wurtzite SiGe (P63mc), (10-10) surface, 10.1 Å film, hydrogen-capped by HSE06@PBE => CBM depth below vacuum 3.3 eV
(010) orthorhombic ZnGeN2 surface (Pna2_1), 9.7 Å thick layer by DFT-PBEsol => ionization potential (IP) 6.1 eV
(001) TiIrSi2 surface (P2_1/m), 6.0 Å thick layer by DFT (LDA) (remark: doubtful: it includes the strain energy of another functional's geometry) => E_surf 2.4 J/m^2
CoPtSi2 (Pmc21), (010) surface, 5.9 Å film by MACE-MPA-0 (machine-learned potential) => E_surf 1.8 J/m^2
Co3NiSiGe (Pm), palladium-for-cobalt substitution (next to 5 Co, 2 Ge, 3 Ni and 3 Si), 16.7% Pd-doped by DFT-PBE => length of lattice vector a 5.167 Å, b lattice parameter 3.788 Å, lattice constant c 7.199 Å, mean dopant-site bond length (CN = 13) 2.650 Å, volume change per atom 4.583 %
2H-GaS, ultrathin sheet, 4 monolayers by PBE+D3(BJ) => CBM depth below vacuum 4.0 eV
ZrPCl (P3m1), neutral chlorine monovacancy, 27-atom supercell at +2.4% equibiaxial strain parallel to (0001), pure elements as reservoirs by PBE+D3(BJ) => defect formation enthalpy ΔHf 3.9 eV
rock-salt PbTe by PET-MAD-S 1.6 (machine-learned potential) => maximum zone-centre phonon frequency ω_max of the modelled cell 54.19 1/cm
Li2SrGeS4 (I-42m), Cl substituting for S, under +0.8% of biaxial strain in the (001) plane, 25% Cl by DFT-PBE => net spin magnetisation per cell 0.982 μ_B, largest on-site spin moment 0.249 μ_B
Ga4AsSb3 (P3m1) by DFT-PBE => length of lattice vector a 4.303 Å, lattice constant c 14.18 Å
InAs, (110)-oriented film, around 9 angstroms thick, outermost arsenic swapped out for nitrogen by DFT-PBEsol => average nearest-neighbour interatomic distance 2.289 Å, thickness between the outermost atoms 5.250 Å, dNN between a substituted site and the rest of the film 2.115 Å
Hf3ZrMn8 (P3m1) by SevenNet-0 (machine-learned potential) => bulk modulus B0 173 GPa
Sn2S3Se (C2/m), ultrathin sheet, 1L nanosheet by TPSS => CBM depth below vacuum 5.2 eV
Sr2OS (R-3m) by DFT-PBE => length of lattice vector a 3.965 Å, lattice constant c 19.72 Å, calculated density 4.144 g/cm³, average nearest-neighbour interatomic distance 2.764 Å, shortest interatomic contact 2.705 Å
TiS2 (P6_3/mmc) by rev-vdW-DF2 => mean atomic volume 19 Å^3/atom [expt.: TiS2 (C2/m): volume = 39.12 Å³/atom (diffraction)]
Zr2SnSiO8 (P-1) by DFT-PBEsol => mean atomic volume 11 Å^3/atom
MgPbSeTe (R3m) by HSE06@PBE => calculated lowest direct bandgap 1.418 eV
MgCu5S6 (Cm), aluminum-for-copper substitution (site 1 of 5), 20% Al-doped by RPBE => density of states within about 0.4 eV of the Fermi energy 0.626 states/eV per atom
(010) Y3AlO6 surface (Cm), 3.5 Å thick layer by DFT-PBEsol => ionization potential (IP) 5.2 eV
ferroelectric LiNbO3 (R3c) by HSE06@PBE => calculated band gap 5.5 eV [expt.: optical gap = 3.8 eV (optical absorption)]
WSSe (R3m), ultrathin sheet, 3 monolayers by PBE+rVV10L (remark: doubtful) => effective mass of electrons 0.68 m_0
TiAu2 (I4/mmm), tantalum-for-titanium substitution, 20% Ta-doped by r²SCAN+rVV10 => density of states within about 0.4 eV of the Fermi energy 0.491 states/eV per atom, spin polarization near EF 42.31 %, net spin magnetisation per cell 2.991 μ_B, largest on-site spin moment 0.596 μ_B
CuAu7 (Fm-3m), neutral interstitial nitrogen atom, 32-site supercell, μ_Au at the Au-rich limit by DFT-PBE => defect formation enthalpy ΔHf 3.2 eV
Li4SiO4 (P-1), nitrogen-for-oxygen substitution (site 2 of 4), on 1 of 16 sublattice sites by DFT-PBE (remark: doubtful) => calculated HOMO-LUMO gap 0.461 eV